DFT results

Cd3S2Te (P63mc) | PET-OMAD-S (machine-learned potential) | direction-averaged lattice contribution to the thermal conductivity at room temperature 3.145 W/(m K) | lattice thermal conductivity κ<sub>⊥</sub> (normal to c) at room temperature 3.406 W/(m K) | κ<sub>L</sub> along the c axis at room temperature 2.623 W/(m K) | average lattice thermal conductivity of the isotopically pure crystal at room temperature 3.200 W/(m K)
SnGeSeTe (R3m), at 0.5 GPa | PET-OMat-S (machine-learned potential) | direction-averaged lattice contribution to the thermal conductivity at room temperature 1.818 W/(m K) | lattice thermal conductivity κ<sub>⊥</sub> (normal to c) at room temperature 2.034 W/(m K) | κ<sub>L</sub> along the c axis at room temperature 1.386 W/(m K) | average lattice thermal conductivity of the isotopically pure crystal at room temperature 1.840 W/(m K)
orthorhombic Mg<sub>2</sub>ZnO<sub>3</sub> (#71) | PET-MAD-S 1.6 (machine-learned potential) | direction-averaged lattice contribution to the thermal conductivity at room temperature 15.26 W/(m K) | average lattice thermal conductivity of the isotopically pure crystal at room temperature 15.62 W/(m K)
orthorhombic GaAl<sub>3</sub>Sb<sub>4</sub> (#38) | PBEsol (remark: doubtful) | direction-averaged lattice contribution to the thermal conductivity at room temperature 32.41 W/(m K) | average lattice thermal conductivity of the isotopically pure crystal at room temperature 33.00 W/(m K)
trigonal Se (#152) | PET-OMat-S+D3(BJ) (machine-learned potential) | direction-averaged lattice contribution to the thermal conductivity at room temperature 2.772 W/(m K) | lattice thermal conductivity κ<sub>⊥</sub> (normal to c) at room temperature 1.693 W/(m K) | κ<sub>L</sub> along the c axis at room temperature 4.929 W/(m K) | average lattice thermal conductivity of the isotopically pure crystal at room temperature 2.824 W/(m K) [experiment: thermal conductivity 2 W/(m K) (298 K), thermal conductivity 1.31 W/(m K) (gray, in the basal plane, 300 K), thermal conductivity 4.52 W/(m K) (gray, along c, 300 K)]
tetragonal Cu<sub>2</sub>InGaTe<sub>4</sub> (#82) | PET-OMAD-S+D3(BJ) (machine-learned potential) | direction-averaged lattice contribution to the thermal conductivity at room temperature 6.593 W/(m K) | lattice thermal conductivity κ<sub>⊥</sub> (normal to c) at room temperature 6.861 W/(m K) | κ<sub>L</sub> along the c axis at room temperature 6.057 W/(m K) | average lattice thermal conductivity of the isotopically pure crystal at room temperature 6.688 W/(m K)
wurtzite InAs (P63mc), -4.5% biaxial strain in the (0001) plane | PET-OMAD-S (machine-learned potential) | direction-averaged lattice contribution to the thermal conductivity at room temperature 12.90 W/(m K) | lattice thermal conductivity κ<sub>⊥</sub> (normal to c) at room temperature 11.31 W/(m K) | κ<sub>L</sub> along the c axis at room temperature 16.06 W/(m K) | average lattice thermal conductivity of the isotopically pure crystal at room temperature 12.91 W/(m K) [experiment: InAs (P63mc): thermal conductivity 14 W/(m K) (nanostructure, 70 nm, along c, 295 K, 3-omega on suspended single nanowires)]
tetragonal Ca<sub>2</sub>SSe (#123) | PET-MAD-S 1.6+D3(BJ) (machine-learned potential) | direction-averaged lattice contribution to the thermal conductivity at room temperature 14.26 W/(m K) | lattice thermal conductivity κ<sub>⊥</sub> (normal to c) at room temperature 15.08 W/(m K) | κ<sub>L</sub> along the c axis at room temperature 12.62 W/(m K) | average lattice thermal conductivity of the isotopically pure crystal at room temperature 15.01 W/(m K)